compound & space group & case & measured & functional & remark & result \\
\hline
CdAl2O4 & Imma & - & - & PET-OMat-S (machine-learned potential) & without LO-TO splitting & highest-frequency Γ mode without LO–TO splitting 693 cm^-1 \\
hexagonal uranous-uranic oxide & - & - & U3O8 (C222): volume = 15.08 Å³/atom (diffraction) & r2SCAN & - & average volume per atom 15.1 Å^3/atom \\
InBP2 & P3m1 & +1.5% biaxial strain in the (0001) plane & - & LDA+SOC & - & electronic DOS in a window of about ±0.2 eV centered on the Fermi energy 0.125 states/eV per atom \\
CoAuAg4Sn6 & P-3m1 & on the lattice of CoAuCu4Sn6 & - & LDA & - & electronic DOS in a window of about ±0.4 eV centered on the Fermi energy 0.404 states/eV per atom \\
Mn2W3Sn & Cmmm & - & - & PBEsol+SOC & doubtful: the result may owe much to the strain of another method's geometry & magnetic moment 0.37 μ_B/atom \\
PbCd$_{4}$Te$_{5}$ & R3m, no. 160 & - & - & r2SCAN & - & direction-averaged hole mass m$_{h}$ (harmonic mean) 0.636 m_0 \\
BaRhIrSn2 & I-4m2 & - & - & PET-OMAD-S (machine-learned potential) & without LO-TO splitting & highest-frequency Γ mode without LO–TO splitting 213 cm^-1 \\
Sr6CSeCl6 & P4/mmm & on the lattice of Sr6CTeCl6 & - & SevenNet-0 (machine-learned potential) & - & single-crystal elastic constant C44 11.10 GPa; VRH Poisson's ratio 0.267; longitudinal wave velocity of the polycrystalline aggregate 4.130 km s⁻¹; transverse wave speed c$_{T}$ in a polycrystalline solid 2.330 km s⁻¹; θ$_{D}$ from the mean sound velocity 244.1 K \\
Sr$_{2}$Bi$_{2}$O$_{2}$Se$_{3}$ & C2/m, no. 12 & (001) plane strained biaxially by +1.5% & - & r2SCAN & doubtful & electron band mass 0.34 m_0 \\
ZnSnSb2 & I-42d & +1.5% uniaxial strain along [100] & - & LDA & - & strain-induced change in total energy 0.969 meV atom⁻¹; uniaxial stress (+ tensile, − compressive) 0.709 GPa \\
AlBiSe & P2$_{1}$/m, no. 11 & - & - & rev-vdW-DF2 & - & heat of formation -0.43 eV per atom \\
Ta$_{3}$VC$_{4}$ & Pm$\bar{3}$m, no. 221 & uniaxially strained by +1.6% along [001] & - & MS2 & - & electronic DOS in a window of about ±0.2 eV centered on the Fermi energy 0.442 states/eV per atom \\